{"formula": "PbTiO3", "sg": "R32", "case": "on the lattice of PbSnO3", "xc": "GW (G₀W₀@PBEsol)", "calculated E_gap [eV]": 1.5}
{"formula": "GaS", "case": "sheet", "xc": "PBE+SOC", "calculated E_gap [eV]": 2.5}
{"formula": "rutile titanium dioxide", "expt.": "band gap 3.0 eV (rutile, bulk)", "xc": "DFT-LDA", "calculated E_gap [eV]": 1.8}
{"formula": "Ge3Sn3N8", "sg": "P-6, No. 174", "case": "under 10 GPa pressure", "xc": "GGA-PBE", "calculated E_gap [eV]": 0.9}
{"formula": "SnSiO4", "sg": "P-3m1", "xc": "GGA-PBEsol", "calculated E_gap [eV]": 1.6}
{"formula": "GeInSbSe4", "sg": "I-4m2", "xc": "HSEsol", "calculated E_gap [eV]": 0.0}
{"formula": "delta-Pd2Al3", "sg": "P-3m1, No. 164", "case": "ε_biax = +3% in the (11-20) plane", "xc": "r²SCAN", "calculated E_gap [eV]": 0.0}
{"formula": "rocksalt silicon carbide", "sg": "Fm-3m, No. 225", "case": "ε_[111] = +2.4%, uniaxial", "expt.": "unstrained SiC (6H, P63mc): band gap 3.0 eV (UV-Vis-NIR transmission)", "xc": "GGA-PBEsol", "calculated E_gap [eV]": 0.0}
{"formula": "WPtS2Se2", "case": "sheet", "xc": "HSE03", "calculated E_gap [eV]": 0.0}
{"formula": "WMoTe4", "case": "2D sheet, +1.5% in-plane uniaxial strain perpendicular to the shortest lattice vector", "xc": "GLLB-SC", "calculated E_gap [eV]": 1.6}
{"formula": "Te", "sg": "Pm-3m", "case": "+1.12% shear strain between [100] and [001]", "expt.": "unstrained Te (trigonal): band gap 0.33 eV (thermal gap)", "xc": "revPBE", "calculated E_gap [eV]": 0.0}
{"formula": "PtPd3Ni2Si3", "sg": "Amm2, No. 38", "case": "ε_[100] = +1%, uniaxial", "xc": "DFT-LDA", "calculated E_gap [eV]": 0.0}